DFT results

We ran PBE on BaPb$_{2}$NiO$_{6}$ (P$\bar{3}$1m) and found that its net magnetization is 0.0 μ_B/atom.

We ran HSE06 on cesium lithium tungstate (Cm) and found that its calculated band gap is 6.2 eV.

We ran r2SCAN+D4 on LaBi$_{3}$O$_{4}$Te$_{2}$ (C2/m) and found that its density is 8.74 g/cm3.

We ran PBE on AlCrO$_{2}$(OH)$_{2}$ (Pc) and found that its net magnetization is 0.0 μ_B/atom.

We ran PBE on LuNbNS (P6$_{3}$mc) and found that its shear elastic modulus is 99 GPa and its elastic modulus is 246 GPa.

We ran r²SCAN on Na5Li (P-62m) and found that its E$_{form}$ is 0.0 eV atom⁻¹.

We ran r²SCAN on KMn$_{3}$CuP$_{3}$ (Pmmn) and found that its volume is 19 Å³ per atom.

When Lu2MgTiO6 (P21/c) is calculated with HSE06, the calculated minimum vertical gap between the valence and conduction bands is 5.16 eV.

When K$_{2}$P$_{4}$O$_{11}$ (C2) is calculated with r²SCAN, the volume is 15 Å³ per atom.

We ran PBE on MoSi2-type FeAl$_{2}$ and found that its net magnetization is 0.0 μ_B/atom.

When Hf$_{2}$SbS$_{5}$Br (P1) is calculated with PBE, the density is 3.77 g/cm3, the energy relative to the most stable decomposition products is 24 meV per atom and the crystal binding energy relative to isolated atoms is 4.75 eV atom⁻¹.

When BaAlSiH (P$\bar{3}$m1) is calculated with r²SCAN, the volume is 21 Å³ per atom.

When GdOF (R-3m) is calculated with PBE, the volume is 14 Å³ per atom.

We ran HSE06 on LiTlO$_{2}$ (I4$_{1}$/amd) and found that its calculated band gap is 1.2 eV.

We ran HSE06 on Lu$_{5}$Ga$_{3}$O$_{12}$ (P$\bar{1}$) and found that its calculated minimum vertical gap between the valence and conduction bands is 5.57 eV and its density is 9.32 g/cm3.

We ran r²SCAN on Hf$_{2}$NbV$_{3}$Al$_{3}$ (R$\bar{3}$m) and found that its volume is 16 Å³ per atom.

When antifluorite potassium hexachlororhenate (Fm$\bar{3}$m) is calculated with HSE06, the maximum local moment m$_{max}$ is 1.88 Bohr magnetons, the volume magnetization μ$_{0M}$ is 0.00 T and the energy gain of the FM state over the most stable alternative spin configuration is -8 meV per magnetic atom. When it is measured, the ordered moment is 2.6 μB (for Re, 4.2 K).

When CdFeO$_{3}$ (R3) is calculated with r²SCAN, the density is 6.33 g/cm3, the energy relative to the most stable decomposition products is 5 meV per atom and the crystal binding energy relative to isolated atoms is 4.20 eV atom⁻¹.

When CrNiSb$_{2}$ (P$\bar{3}$m1) is calculated with r²SCAN, the net magnetization is 0.0 μ_B/atom.

We ran PBEsol on V$_{2}$As (Pmmn) and found that its volume is 13 Å³ per atom.

When FePd$_{3}$ (P6$_{3}$/mmc) is calculated with PBE, the E$_{form}$ is -0.1 eV atom⁻¹. In experiments on FePd3 (Pm-3m), the formation enthalpy is -63.99 kJ/mol (high-temperature direct synthesis calorimetry).

We ran HSE06 on Rb3Pd2H3 (I4/mmm) and found that its calculated band gap is 1.6 eV.

When CsMn3CdAs3 (P2221) is calculated with r²SCAN, the volume is 25 Å³ per atom.

We ran r2SCAN+rVV10 on FeIBrF (P4$_{2}$mc) and found that its density is 4.78 g/cm3 and its crystal binding energy relative to isolated atoms is 3.36 eV atom⁻¹.